Computed values

crystal, symmetry, case, functional, result, lab value
Al7Ni, "P-6m2, no. 187", +2.25% isotropic strain within the (0001) plane, GGA-PBEsol, density of states within about 0.2 eV of the Fermi energy 0.386 states/eV per atom; strain-induced change in total energy 7.736 meV per atom; avg. in-plane stress (+ = tension) 3.520 GPa, -
ScGa2AlO6, R3, -, GGA-PBEsol, hole eff. mass (directional harmonic avg.) 2.071 mₑ, -
Se, P3121, -, PET-OMAD-S+D3(BJ) (machine-learned potential), elastic stiffness coefficient c11 51.72 GPa; elastic stiffness coefficient c12 29.01 GPa; elastic stiffness coefficient c13 36.19 GPa; elastic stiffness coefficient c33 90.91 GPa; elastic stiffness coefficient c44 46.50 GPa, "C11 = 19.8 GPa (at room temperature, on a single crystal), C12 = 7.1 GPa (hexagonal, single crystal, 300 K), C13 = 26.2 GPa (hexagonal, single crystal, 300 K), C33 = 83.6 GPa (single crystal), C44 = 14.9 GPa (hexagonal, single crystal, 300 K)"
ordered NiS0.5Se0.5, "P-6m2, no. 187", at 3 GPa, GGA-PBEsol, cell parameter a 3.503 Å; c 5.082 Å; crystal density 7.025 g cm⁻³; average nearest-neighbor distance ⟨dNN⟩ 2.375 Å; distance from selenium to the closest atom in its first coordination shell 2.415 Å; longest Se–neighbour distance in the first coordination sphere 2.415 Å, -